Calculated properties

Calculations on Cr3Fe (space group Cmcm, #63) (-2.4% biaxial strain in the (001) plane, other dimensions held) with r2SCAN (remark: doubtful) yield a magnetic moment per atom of 0.50 μB per atom. With r2SCAN, we obtain for AuAlSe2 (space group I-42d, #122) a minimum optical phonon frequency ω_min at the Γ point (imaginary modes negative) of -29.20 cm^-1. Calculations on Fe3Pt12Al (space group P4/mmm) (+2.25% biaxial strain in the (001) plane) with PBEsol yield a density of states within about 0.4 eV of the Fermi energy of 0.858 states/eV per atom, a spin polarization around the Fermi energy of -5.48 %, a maximum site-projected spin moment of 3.349 Bohr magnetons, a total energy per atom referenced to zero strain of 12.62 meV per atom and an average in-plane stress (σxx + σyy)/2 (tensile > 0) of 5.736 GPa. Calculations on Tl2CdTiS4 (space group I-42m, #121) with TM yield a volume per atom of 24.0 Å^3/atom. Calculations on SrFeAlSe4 (space group P4/nbm, #125) (at 2 GPa) with rSCAN yield a maximum site-projected spin moment of 3.728 Bohr magnetons. With r2SCAN, we obtain for post-perovskite magnesium metasilicate (-1.2% uniaxial strain along [100]) a volume per atom of 8.0 Å^3/atom. As measured, unstrained MgSiO3 (Pbca) has a volume of 10.40 Å³/atom (diffraction). Calculations on BaAu3Cu2 (space group P6/mmm, #191) with r2SCAN yield a volume per atom of 20.0 Å^3/atom. With HSEsol, we obtain for FePd5Sb (space group P4/mmm) (-1.5% uniaxial strain along [110]) a magnetic moment per atom of 0.00 μB per atom. With r2SCAN, we obtain for ZrTiIr (space group Imma, #74) a density of states within about 0.2 eV of the Fermi energy of 0.710 states/eV per atom. With PBEsol, we obtain for ScPdNiGa (space group F-43m) a minimum optical phonon frequency ω_min at the Γ point (imaginary modes negative) of 110.7 cm^-1. With SevenNet-0 (machine-learned potential), we obtain for W6NiGa (space group Pm-3, #200) a shear modulus (VRH average) of 108.1 GPa, a Young's modulus (Voigt–Reuss–Hill average) of 292.0 GPa, an elastic tensor component C11 of 593.2 GPa, an elastic tensor component C12 of 193.2 GPa, an elastic tensor component C44 of 69.73 GPa and a Voigt-Reuss-Hill Poisson ratio ν_VRH of 0.351. Calculations on LaNi3PtAl6 (space group Amm2, #38) with SevenNet-0 (machine-learned potential) yield a volume per atom of 15.8 Å^3/atom. Calculations on TaTi3V6W2 (space group R3m) with r2SCAN yield a density of states within about 0.4 eV of the Fermi energy of 1.513 states/eV per atom. Calculations on B2 NiTi with MEAM (force field) yield a volume per atom of 13.5 Å^3/atom. In experiments on NiTi (P21/m), the volume is 13.70 Å³/atom (diffraction). With PBEsol, we obtain for half-Heusler LiInSn (space group F-43m, #216) a Voigt-Reuss-Hill Poisson ratio ν_VRH of 0.248, a polycrystalline P-wave velocity of 3.679 km s⁻¹, a S-wave velocity of the polycrystalline material of 2.128 km s⁻¹ and an elastic Debye temperature θD of 241.5 K. Calculations on YNi2Ga (space group P63/mmc, #194) with r2SCAN yield a ΔHf of -0.58 eV per atom. Calculations on KTmS2 (space group R-3m) with PBEsol yield an a of 3.975 Å, a unit-cell edge length c of 21.59 Å, a crystallographic density Dx of 4.590 g/cc and an average nearest-neighbor distance ⟨dNN⟩ of 2.819 Å. As measured, it has a = 3.997, c = 21.84 Å (α-NaFeO2 type, X-ray diffraction). With HSE06, we obtain for SnSe (tin monoselenide) (space group P21/m, #11) (-1% uniaxial strain along [100]) a calculated electronic band gap of 0.92 eV. As measured, unstrained SnSe (orthorhombic GeS type, Pnma) has a band gap of 0.9 eV. With HSE06, we obtain for Cu2MoI6 (space group R-3, #148) a maximum site-projected spin moment of 2.181 Bohr magnetons. Calculations on TaNbB3 (space group Amm2) (+1.5% uniaxial strain along [010]) with optB88-vdW yield a density of states within about 0.2 eV of the Fermi energy of 0.273 states/eV per atom. Calculations on La2Mn3ZnSi4 (space group P-4m2, #115) (no spin) with GAM (remark: doubtful: it includes the strain energy of another functional's geometry) yield a total energy relative to the ferromagnetically initialized calculation of 740.6 meV per Mn atom. Calculations on SnAg2SbBi2 (space group Cm) with AM05 yield a density of states within about 0.2 eV of the Fermi energy of 0.370 states/eV per atom. With HSE06, we obtain for Mg2LiAlSe4 (space group I-42m, #121) an average electron effective mass of 0.22 mₑ. Calculations on Au2HgSiSe3Te (space group Cm, #8) with PBEsol yield an avg. NN distance at the Au site (4 neighbors) of 2.684 Å. With PET-OMat-S (machine-learned potential), we obtain for W7Ni (space group Im-3m, #229) a polycrystalline P-wave velocity of 4.887 km s⁻¹, a S-wave velocity of the polycrystalline material of 2.542 km s⁻¹ and an elastic Debye temperature θD of 338.7 K. With SevenNet-l3i5 (machine-learned potential), we obtain for L12 TiPd3 (space group Pm-3m) (+1.2% biaxial strain in the (111) plane) a volume per atom of 15.4 Å^3/atom. Experimentally, unstrained TiPd3 (Pm-3m) has a volume of 13.94 Å³/atom (diffraction). With AM05, we obtain for V5W3Pd4 (space group I4mm, #107) (I4mm order with 67% unlike pairs) (remark: doubtful: it includes the strain energy of another functional's geometry) an E − E(I4mm order, 50% unlike pairs) of -38.28 meV per atom. Calculations on V2MoTe6 (space group C2/m, #12) with rMS-RPBEl (remark: doubtful) yield a density of states within about 0.2 eV of the Fermi energy of 0.364 states/eV per atom. Calculations on Mg2HfO4 (space group C2/m) with HSE06 yield an average electron effective mass of 0.52 mₑ. Calculations on Ge3Sn (space group Fm-3m, #225) with r2SCAN (remark: doubtful) yield a ⟨vF⟩ of 11.48 10⁵ m/s. With r2SCAN, we obtain for Ba2SrUO6 (space group R-3, #148) an εs of 21.1. Calculations on ScPt2Cu (space group P4/mmm) with PET-OMAD-S (machine-learned potential) yield a shear modulus (VRH average) of 82.94 GPa, a Young's modulus (Voigt–Reuss–Hill average) of 215.3 GPa, an elastic tensor component C11 of 266.2 GPa, an elastic tensor component C12 of 131.1 GPa, an elastic tensor component C13 of 135.8 GPa and an elastic tensor component C33 of 258.5 GPa.